DFT results

crystal & space group & system & method & remark & result & measured \\
\hline
SnGeN$_2$ & I$\bar{4}$2d & - & AM05 & - & formation energy from the elements 0.21 eV/atom & - \\
AgLiGeO$_3$ & Pmm2 & - & vdW-DF-cx & - & computed E$_{gap}$ 0.60 eV & - \\
B2 PdMn & - & -2% uniaxial strain along [001] & PBEsol & - & average DOS within approximately ±0.4 eV of the Fermi level 0.574 states/eV per atom; maximum local spin moment 3.787 μB; elastic strain energy -3.633 meV per atom; uniaxial stress (+ tensile, − compressive) 2.513 GPa & unstrained PdMn (P4/mmm): ordered moment 4.4 μB (for Mn, neutron diffraction) \\
PdCu4Al4Sn & Cm & +0.5% biaxial strain in the (001) plane & PBEsol & doubtful: the k-mesh, or the interpolation on it, may be too coarse & average DOS within approximately ±0.2 eV of the Fermi level 0.238 states/eV per atom & - \\
Ni$_2$FeMn & P4/mmm & -1% biaxial strain in the (001) plane & RPBE & - & average volume per atom 11.7 Å³/atom & - \\
SnSiO$_4$ & P2 & +0.75% uniaxial strain along [010] & rigid-ion Morse (force field) & - & average volume per atom 16.2 Å³/atom & - \\
Rb2PtS2 & Immm & -1.2% uniaxial strain along [100] & PBE & - & distance from Rb to its farthest first-shell neighbor 4.284 Å; mean lateral strain ε$_{lat}$ 0.325 % & - \\
ZnCd$_5$S$_5$Se & P3m1 & - & PBEsol & - & mass per unit volume 4.914 g cm⁻³; mean nearest-neighbor separation 2.485 Å; cell parameter a 4.092 Å; lattice constant c 20.20 Å; mean Zn-site bond distance (CN = 4) 2.414 Å & - \\
CsLiPb2Cl6 & P4/mmm & - & LDA & - & harmonic mean of the directional hole effective masses 0.168 m0 & - \\
anatase-type SnO$_2$ & - & - & PBE+D3 & - & average volume per atom 14.0 Å³/atom & SnO2 (P42/mnm): volume 11.92 Å³/atom (diffraction) \\
CoFeLa$_2$Si$_2$ & P$\bar{4}$m2 & -1.5% biaxial strain in the (001) plane & PET-OMat-S (machine-learned potential) & - & elastic strain energy 6.369 meV per atom; ⟨σ$_∥$⟩ (tension positive) -3.509 GPa & - \\
TiTa & Cmmm & on the lattice of TiMo & PBE & - & frequency of the lowest Γ-point optical mode (negative values denote imaginary frequencies) -64.56 cm-1 & - \\
CoCdO$_2$ & P$\bar{4}$m2 & -1% uniaxial strain along [110] & MACE-MPA-0 (machine-learned potential) & - & elastic strain energy 0.169 meV per atom; uniaxial stress (+ tensile, − compressive) -0.372 GPa & - \\
Zn$_2$CaSb$_2$ & P$\bar{3}$m1 & - & PBEsol & - & average volume per atom 24.7 Å³/atom & volume 25.50 Å³/atom (diffraction) \\
ferroelectric orthorhombic HfO$_2$ & - & +1.5% biaxial strain in the (001) plane & PBEsol & - & elastic strain energy 6.854 meV per atom; ⟨σ$_∥$⟩ (tension positive) 6.856 GPa & - \\
Zn$_5$MgO$_6$ & Cm & -2.25% biaxial strain in the (001) plane & HSE06@PBE & - & computed E$_g$ (direct) 2.825 eV & - \\
Ca$_2$F$_3$Cl & R3m & at 2 GPa & PBE & - & average volume per atom 16.7 Å³/atom & - \\
Th$_2$N$_2$BrCl & P2$_1$/m & -3% biaxial strain in the (001) plane & r2SCAN & - & cell parameter a 7.135 Å; b-axis lattice constant 3.972 Å; lattice constant c 8.360 Å; mass per unit volume 8.514 g cm⁻³; mean nearest-neighbor separation 2.610 Å; minimum first-shell distance around Br 3.263 Å & - \\
GeNb$_3$C$_3$Sn & P3m1 & - & rVV10 & - & average volume per atom 17.8 Å³/atom & - \\
NbTaN$_2$ & P$\bar{6}$m2 & +3% biaxial strain in the (11-20) plane & r2SCAN+D3(BJ)-ATM & - & computed E$_{gap}$ 0.00 eV & - \\
ZnMgO$_2$ & R$\bar{3}$m & +2.4% biaxial strain in the (0001) plane, other dimensions held & PBEsol & - & frequency of the lowest Γ-point optical mode (negative values denote imaginary frequencies) 142.9 cm-1 & - \\
half-Heusler BiCuMg & F$\bar{4}$3m & - & PBEsol & - & average volume per atom 21.2 Å³/atom & - \\
MoWTe$_4$ & P2$_1$/m & - & optB88-vdW & - & formation energy from the elements -0.09 eV/atom & - \\
NbTiS4 & - & sheet, on the lattice of NbWS4 & MACE-MPA-0 (machine-learned potential) & - & frequency of the lowest Γ-point optical mode (negative values denote imaginary frequencies) 114.2 cm-1 & - \\